Computed values

We ran r2SCAN on ZnV3 in Cmmm, orthorhombic and found that its B0 is 123 GPa.
When Zn2GeTe4 in I-42m, tetragonal is calculated with Boltzmann equation in r²SCAN+rVV10, the off-diagonal share of the lattice thermal conductivity at 300 K from r2SCAN Boltzmann transport is 1.00 %, the lattice thermal conductivity anisotropy ratio κ_max/κ_min at 300 K (BTE, r2SCAN) is 1.42, the lattice thermal conductivity along the least conductive direction at 300 K (BTE, r2SCAN) is 3.94 W/(m K), the average frequency-normalised phonon linewidth at 300 K (Boltzmann transport, r2SCAN) is 1.10 % and the κl,avg (300 K, phonon BTE, r2SCAN) is 4.49 W/(m K).
When the (0001) ilmenite-type zinc metatitanate surface in R-3, rhombohedral is calculated with r²SCAN+U, the ionization energy is 6.57 eV.
We ran HSEsol on ZnCu2Sr2O2S2 in I4/mmm, tetragonal and found that its calculated Eg is 2.31 eV. When it is measured, the band gap is 2.5 eV.
We ran AMSET without the carriers' screening of phonons (r²SCAN's bands fitted to HSE06's, with spin-orbit coupling) on BiAs2S4 in P1, triclinic and found that its AMSET-calculated electron mobility μe at 600 K is 3 cm² V⁻¹ s⁻¹, its (S²σ)_max (n-type, T = 600 K, AMSET) is 2.8 μW/(cm K²), its n-type Seebeck coefficient S (10¹⁹ cm⁻³, 600 K, AMSET) is -428 uV/K, its ZT at optimal n-type doping (T = 600 K, assumed κL) is 0.15, its AMSET electron mobility along the second-best axis at 600 K is 3 cm² V⁻¹ s⁻¹ and its electron POP scattering rate at 600 K (undoped crystal) is 397.5 per ps.
When Mg3FeO4 in C2/m is calculated with a symmetry test for piezoelectricity, the maximum thickness-extensional electromechanical coupling k_t² is 0.0 %, the maximum longitudinal piezoelectric strain coefficient is 0.0 pC/N, the absolute value of the piezoelectric charge constant d33 along the c axis is 0.0 pC/N, the maximum longitudinal piezoelectric stress coefficient is 0.00 C/m², the maximum effective transverse piezoelectric coefficient e31,f is 0.00 C/m² and the largest g33 over all crystal orientations is 0.0 mV m/N.
We ran r2SCAN on the (010) VZrO4 surface in P2/c, monoclinic and found that its ionization energy is 5.72 eV.
We ran r2SCAN on Nb4CaO10 in P1, triclinic and found that its κph,a (300 K, r2SCAN BTE) is 3.47 W/(m K), its lattice thermal conductivity along the b axis at 300 K (BTE, r2SCAN) is 3.65 W/(m K), its c-axis lattice thermal conductivity at 300 K from the Boltzmann transport equation with r2SCAN is 3.05 W/(m K), its phonon MFP at 50% of cumulative κL at 300 K from the Boltzmann transport equation with r2SCAN is 23.5 nm, its isotopically pure average lattice thermal conductivity at 300 K (r2SCAN, BTE) is 3.32 W/(m K) and its four-phonon scattering fraction for heat-carrying modes at 300 K from the Boltzmann transport equation with r2SCAN is 11.9 %.